When BaMg3Ag2 (P6/mmm) is calculated with PET-OMat-S (machine-learned potential), the atomic volume is 26.1 Å³/atom.

When ordered Sr0.5Ca0.5F2 (P4/mmm) (superlattice with a 1 + 1 repeat) is calculated with DFT-r2SCAN, the atomic volume is 14.8 Å³/atom.

When Mg4RhAu2Ag (R-3m) is calculated with DFT-r2SCAN, the atomic volume is 16.7 Å³/atom.

We ran MACE-MPA-0 (machine-learned potential) on Hg2SnGeAs4 (I-4) and found that its atomic volume is 28.1 Å³/atom.

We ran DFT-HSE06 on Ni2Al (I4/mcm) and found that its atomic volume is 11.9 Å³/atom.

When Y3PSbAs (Pmmn) (superlattice with a 2 + 2 repeat) is calculated with DFT-HSE06, the atomic volume is 25.6 Å³/atom.

When Pd2AgAl (P4/mmm) is calculated with DFT-HSE06, the atomic volume is 15.2 Å³/atom.

We ran DFT-PBEsol on TiGeO4 (P21) (superlattice with a 4 + 4 repeat) and found that its atomic volume is 17.7 Å³/atom.

We ran PET-OMAD-S (machine-learned potential) on MgZn3Hg2TeSSe4 (Cm) (superlattice with a 1 + 1 repeat) and found that its atomic volume is 25.3 Å³/atom.

We ran HSE06+D3 on BaSrAt4 (P-3m1) (1 + 1 superlattice) and found that its atomic volume is 53.0 Å³/atom.

We ran DFT-HSE06 on Nb3Rh (Pm-3n) and found that its atomic volume is 16.8 Å³/atom. Measurements on it find a volume of 16.73 Å³/atom (diffraction).

We ran PET-MAD-S 1.6 (machine-learned potential) on Pd2AgSn (Fm-3m) and found that its atomic volume is 17.0 Å³/atom.